DFT results

According to PBE0, SSr (Pm-3m, #221) has a computed bandgap energy of 3.41 eV. As measured, SSr (Fm-3m) has a band gap of 4.1 eV.

According to DFT-r2SCAN, double perovskite La2NiO6Pt has a volume per atom of 12.4 A^3/atom.